DFT results

Q: What does vdW-DF give for N2NbRu (P-6) (at 3 GPa)?
A: The calculated band gap E_g is 0.0 eV.

Q: What does PBE0 give for ordered AlSe0.5S0.5 (R3m) (+2.4% biaxial strain in the (0001) plane)?
A: The calculated band gap E_g is 2.5 eV.

Q: What does mBJ give for Zn2Sc3AlO8 (R-3m)?
A: The calculated band gap E_g is 5.2 eV.

Task: estimate the PBEsol result for bct Sn (I4/mmm) (+2.4% biaxial strain in the (110) plane, other dimensions held).
Answer: calculated band gap E_g 0.0 eV
When unstrained Sn (α, Fd-3m) is measured, the band gap is 0.0 eV (0 K).

Task: estimate the r2SCAN0 result for GeSi3O8 (Immm).
Answer: calculated band gap E_g 7.3 eV

Task: estimate the r2SCAN result for Nb3S8W (P-6m2).
Answer: calculated band gap E_g 0.0 eV

Task: estimate the LAK result for SrMg2Pb (P4/mmm).
Answer: calculated band gap E_g 0.0 eV

Task: estimate the GW (G0W0@PBE) result for LaYS3 (P3m1) (+1.2% uniaxial strain along [0001]).
Answer: calculated band gap E_g 3.3 eV
In the lab, unstrained LaYS3 (P21/m) shows a band gap of 2.0 eV (at an unstated temperature).

Q: What does revTPSS give for ZrVN2 (P4/mmm)?
A: The calculated band gap E_g is 0.0 eV.

Task: estimate the PBE result for CrO4Ti (Pmn21).
Answer: calculated band gap E_g 0.0 eV

Task: estimate the HSE06@PBE result for ordered Sn0.5Si0.5C (P-4m2) (+1% biaxial strain in the (100) plane).
Answer: calculated band gap E_g 1.8 eV

Task: estimate the r2SCAN result for a 2D slab of Cl2P2SnZr.
Answer: calculated band gap E_g 0.7 eV

Task: estimate the PBE result for O3SnZr (Pm-3m) (on the lattice of PbZrO3).
Answer: calculated band gap E_g 1.8 eV

Q: What does optB88-vdW give for ordered Ta0.5Nb0.5N (P-6m2) (+1% uniaxial strain along [0001])?
A: The calculated band gap E_g is 0.0 eV.

Task: estimate the HSE06@PBE result for Ga3AlIn2N6 (P31m) (+3% uniaxial strain along [1-100]).
Answer: calculated band gap E_g 2.3 eV

Q: What does HSE06@PBE give for zero-dimensional perovskite Cs4I6Pb?
A: The calculated band gap E_g is 4.2 eV.
Experiment gives it an optical gap of 3.06 eV (powder, 295 K, diffuse reflectance).

Q: What does GW (G0W0@PBE) give for MgN2Si (R3m)?
A: The calculated band gap E_g is 3.2 eV.
As measured, MgN2Si (Pna21) has a band gap of 5.6 eV (X-ray emission and absorption).

Q: What does PBEsol give for HfSiC2 (R3m) (+2% biaxial strain in the (0001) plane)?
A: The calculated band gap E_g is 1.2 eV.

Task: estimate the LDA+SOC result for η-AuSn4 (Ccce) (-0.5% biaxial strain in the (001) plane).
Answer: calculated band gap E_g 0.0 eV

Task: estimate the HSE06+D3(BJ)-ATM result for Ba2CaTi3O9 (Cmmm) (+1.2% shear strain between [001] and [100]).
Answer: calculated band gap E_g 3.3 eV

Q: What does r2SCAN give for a 2D slab of BCOSc?
A: The calculated band gap E_g is 0.6 eV.

Q: What does PBE give for LuO6Sc2Y (I-42m) (on the lattice of YLuAl2O6)?
A: The calculated band gap E_g is 3.2 eV.

Task: estimate the r2SCAN result for ordered GeS0.2Te0.8 (Cm) (+2.4% biaxial strain in the (001) plane).
Answer: calculated band gap E_g 0.4 eV

Task: estimate the revPBE+D3(BJ) result for Cs2AgInCl6 double perovskite (Fm-3m).
Answer: calculated band gap E_g 1.0 eV